DFT results

1. HfSnO4 in Cmmm, +2.4% uniaxial strain along [001], other dimensions held: HSE06@PBE theoretical smallest direct gap 3.909 eV
2. wurtzite ZnSe: revPBE+D3(BJ) theoretical smallest direct gap 1.459 eV [measured: band gap = 2.8 eV (wurtzite)]
3. NiCuBC in Amm2, #38: r2SCAN density of states within about 0.2 eV of the Fermi level 0.336 states/eV per atom, mean Fermi velocity 3.567 10⁵ m/s
4. SnV$_4$Ge$_5$ in Imm2, #44: PBEsol formation energy 0.09 eV/atom
5. ScNbVMo in Pm: PW91 theoretical band gap 0.00 eV
6. CuZnO2 in R3m: revPBE volume 12.3 Å³/atom
7. CuSb4 in Ccce: PBEsol formation energy 0.13 eV/atom
8. rutile IrO$_2$: RPBE volume 11.1 Å³/atom [measured: volume = 10.68 Å³/atom (diffraction)]
9. MgZn$_3$O$_4$ in Amm2, #38: HSE06@PBE theoretical band gap 2.99 eV [measured: Mg0.25Zn0.75O (alloy, wurtzite, P63mc): band gap = 3.8 eV (film, 300 K, optical absorption)]
10. ScSbTe$_3$ in Immm, #71, P = 4 GPa: PBE density of states within about 0.2 eV of the Fermi level 0.554 states/eV per atom
11. SrRuO$_3$ in Imma, #74: PET-OMat-S (machine-learned potential) volume 12.4 Å³/atom [measured: SrRuO3 (Pnma): volume = 12.08 Å³/atom (diffraction)]
12. elpasolite-type Cs$_2$AgInF$_6$, [001] axis strained uniaxially by -3%: PBEsol electron effective mass 0.43 m_e
13. 2H-Ag, -1.5% (11-20) biaxial strain: LDA theoretical band gap 0.00 eV [measured: unstrained Ag (phase not stated): band gap = 0 eV (a metal, no gap)]
14. HgCuAs in P4/nmm, #129: PBEsol density of states within about 0.2 eV of the Fermi level 0.323 states/eV per atom
15. GeSi$_3$ in R3m, #160: r2SCAN (remark: doubtful: it includes the strain energy of another functional's geometry) formation energy 0.01 eV/atom
16. NbN in P6$_3$mc, #186: r2SCAN volume 13.1 Å³/atom [measured: NbN (Fm-3m): volume = 10.52 Å³/atom (diffraction)]
17. Al$_2$S$_2$Se in P-3m1, #164: HSE03 theoretical smallest direct gap 1.174 eV
18. In$_3$GaSe$_2$S$_2$ in P3m1, #156, -3% (0001) biaxial strain: PBE+D3(BJ) lattice constant a 3.770 Å, lattice constant c 16.58 Å, density 5.177 g/cm³, mean distance to the nearest neighbour 2.526 Å, shortest distance from Se to its first shell of neighbours 2.479 Å, longest distance from Se to its first shell of neighbours 2.608 Å
19. Ni$_4$TiSiO$_8$ in F-43m, #216: RPBE electron effective mass 1.88 m_e
20. SnBi in R-3m, #166: r2SCAN volume 29.6 Å³/atom
21. In$_3$AlN$_4$ in P3m1, #156: HSE06 theoretical band gap 1.16 eV
22. Rh$_2$NiAgAl$_{12}$ in I4/mmm, #139, P = 6 GPa: r2SCAN density of states within about 0.4 eV of the Fermi level 0.310 states/eV per atom
23. Cd$_2$SeTe in P3m1, #156, -1.6% (0001) biaxial strain: bond-order (force field) (remark: without LO-TO splitting) highest zone-center phonon 219 cm-1
24. CuBiN$_2$ in I-42d, #122: LDA (remark: doubtful) mean distance from the Bi site to its 4 nearest neighbours 2.221 Å
25. LiRhIn$_2$ in Fm-3m, #225: vdW-DF density of states within about 0.2 eV of the Fermi level 0.460 states/eV per atom, mean Fermi velocity 7.742 10⁵ m/s, shear modulus (Hill average) 28.27 GPa, Young's modulus (Hill average) 75.00 GPa, elastic constant C11 88.11 GPa, elastic constant C12 64.00 GPa
26. 6R-TaS2 in R3m, started as R3m (form 2): r2SCAN+rVV10 (remark: doubtful: it includes the strain energy of another functional's geometry) energy relative to the trigonal prismatic (2H) structure 0.98 meV/atom
27. LiYAgP2 in Pmmm, -1% uniaxial strain along [010]: optB88-vdW density of states within about 0.2 eV of the Fermi level 0.396 states/eV per atom
28. PtAl$_2$ in Fm-3m, #225, lattice parameters set to PtIn$_2$ values: MACE-MPA-0 (machine-learned potential) (remark: without LO-TO splitting) highest zone-center phonon 165 cm-1
29. Sc$_3$AlN$_4$ in P-43m, #215, [110] axis strained uniaxially by +0.75%: PBEsol lowest optical phonon at the zone centre (negative if imaginary) 219.5 cm⁻¹
30. cubic LaCoO$_3$ in Pm-3m, #221, P = 10 GPa: PBEsol (remark: doubtful) volume 10.4 Å³/atom [measured: LaCoO3 (Pm-3m) at ambient pressure: volume = 11.15 Å³/atom (diffraction)]
31. Ti$_3$TlC in Pm-3m, #221: MACE-MPA-0 (machine-learned potential) (remark: without LO-TO splitting) highest zone-center phonon 403 cm-1
32. WTiTe$_4$, nanosheet: PBE mean distance to the nearest neighbour 2.757 Å, height between the outermost atoms 4.192 Å, lattice constant a 3.365 Å, lattice constant b 6.571 Å, mean distance from the Ti site to its 8 nearest neighbours 2.856 Å